- Hg2SSe (Pmc21): Stillinger-Weber (force field) Voigt–Reuss–Hill shear modulus 21.31 GPa, Hill-averaged Young's modulus 57.09 GPa, Voigt-Reuss-Hill Poisson ratio ν_VRH 0.340, speed of sound (longitudinal, polycrystalline) 3.312 km/s, aggregate shear-wave velocity VS 1.632 km/s, elastic Debye temperature θD 182.8 K
- ClMg2P (P3m1): PBE Voigt–Reuss–Hill shear modulus 14.69 GPa, Hill-averaged Young's modulus 40.05 GPa, single-crystal elastic constant C11 88.63 GPa, single-crystal elastic constant C12 35.87 GPa, single-crystal elastic constant C13 22.95 GPa
- O2RuS2Sr2 (I4/mmm): MACE-MPA-0 (machine-learned potential) Voigt–Reuss–Hill shear modulus 31.56 GPa, Hill-averaged Young's modulus 84.33 GPa, single-crystal elastic constant C11 132.4 GPa, single-crystal elastic constant C12 110.4 GPa, single-crystal elastic constant C13 49.86 GPa, single-crystal elastic constant C33 111.0 GPa
- CGaSiV (P3m1): PET-OMat-S (machine-learned potential) Voigt–Reuss–Hill shear modulus 19.07 GPa, Hill-averaged Young's modulus 53.94 GPa, single-crystal elastic constant C11 112.3 GPa, single-crystal elastic constant C12 88.57 GPa, single-crystal elastic constant C13 94.30 GPa, single-crystal elastic constant C33 216.5 GPa
- Al5GaP6 (P31m): PBE Voigt–Reuss–Hill shear modulus 46.18 GPa, Hill-averaged Young's modulus 116.6 GPa, single-crystal elastic constant C11 149.4 GPa, single-crystal elastic constant C12 54.66 GPa, single-crystal elastic constant C13 39.41 GPa
- RuCo2Ni (P3m1): MACE-MPA-0 (machine-learned potential) Voigt–Reuss–Hill shear modulus 103.6 GPa, Hill-averaged Young's modulus 266.8 GPa, single-crystal elastic constant C11 374.4 GPa, single-crystal elastic constant C12 166.7 GPa, single-crystal elastic constant C13 102.5 GPa, single-crystal elastic constant C33 392.2 GPa
- ZnSn7O8 (I4mm): MACE-MPA-0+D3(BJ) (machine-learned potential) Voigt–Reuss–Hill shear modulus 19.35 GPa, Hill-averaged Young's modulus 52.05 GPa, single-crystal elastic constant C11 93.14 GPa, single-crystal elastic constant C12 82.01 GPa, single-crystal elastic constant C13 35.70 GPa, single-crystal elastic constant C33 56.93 GPa
- Co3PdPt3 (R3): EAM (force field) Voigt–Reuss–Hill shear modulus 66.55 GPa, Hill-averaged Young's modulus 183.1 GPa, single-crystal elastic constant C11 356.2 GPa, single-crystal elastic constant C12 201.6 GPa, single-crystal elastic constant C13 181.5 GPa, single-crystal elastic constant C33 370.8 GPa
- AuSbSn2 (P-3m1): PET-OMat-S (machine-learned potential) Voigt–Reuss–Hill shear modulus 6.59 GPa, Hill-averaged Young's modulus 18.71 GPa, single-crystal elastic constant C11 47.06 GPa, single-crystal elastic constant C12 34.64 GPa, single-crystal elastic constant C13 52.43 GPa, single-crystal elastic constant C33 74.00 GPa
- Co6Fe5Ti (P2/m): EAM (force field) Voigt–Reuss–Hill shear modulus 68.39 GPa, Hill-averaged Young's modulus 182.4 GPa, Voigt-Reuss-Hill Poisson ratio ν_VRH 0.334, speed of sound (longitudinal, polycrystalline) 5.841 km/s, aggregate shear-wave velocity VS 2.917 km/s, elastic Debye temperature θD 429.0 K
- C2SiTi3 MAX phase: PET-OMAD-S (machine-learned potential) Voigt–Reuss–Hill shear modulus 132.0 GPa, Hill-averaged Young's modulus 318.8 GPa, single-crystal elastic constant C11 332.8 GPa, single-crystal elastic constant C12 101.0 GPa, single-crystal elastic constant C13 106.7 GPa, single-crystal elastic constant C33 340.0 GPa [experiment: shear modulus 144 GPa (polycrystal, 298 K, resonant ultrasound spectroscopy), Young's modulus 343 GPa (300 K, resonant ultrasound spectroscopy)]
- CoMo3 (Immm): SevenNet-l3i5 (machine-learned potential) (remark: not the ground state) Voigt–Reuss–Hill shear modulus 42.77 GPa, Hill-averaged Young's modulus 121.1 GPa, Voigt-Reuss-Hill Poisson ratio ν_VRH 0.416, speed of sound (longitudinal, polycrystalline) 5.509 km/s, aggregate shear-wave velocity VS 2.088 km/s, elastic Debye temperature θD 288.1 K
- AgBO2 (I-42d): MACE-MPA-0 (machine-learned potential) Voigt–Reuss–Hill shear modulus 75.42 GPa, Hill-averaged Young's modulus 198.2 GPa, single-crystal elastic constant C11 298.2 GPa, single-crystal elastic constant C12 119.8 GPa, single-crystal elastic constant C13 135.3 GPa, single-crystal elastic constant C33 228.8 GPa
- Mo4TaTiW2 (R-3m): SevenNet-0 (machine-learned potential) Voigt–Reuss–Hill shear modulus 46.90 GPa, Hill-averaged Young's modulus 132.4 GPa, single-crystal elastic constant C11 307.4 GPa, single-crystal elastic constant C12 216.8 GPa, single-crystal elastic constant C13 216.2 GPa, single-crystal elastic constant C33 322.2 GPa
- Ga3PAs2 (I-4m2): PBE Voigt–Reuss–Hill shear modulus 42.72 GPa, Hill-averaged Young's modulus 105.9 GPa, single-crystal elastic constant C11 132.0 GPa, single-crystal elastic constant C12 23.62 GPa, single-crystal elastic constant C13 47.53 GPa
- AlN5Sc2Y2 (C2/m): MACE-MPA-0+D3(BJ) (machine-learned potential) Voigt–Reuss–Hill shear modulus 123.2 GPa, Hill-averaged Young's modulus 302.5 GPa, Voigt-Reuss-Hill Poisson ratio ν_VRH 0.227, speed of sound (longitudinal, polycrystalline) 8.305 km/s, aggregate shear-wave velocity VS 4.934 km/s, elastic Debye temperature θD 711.2 K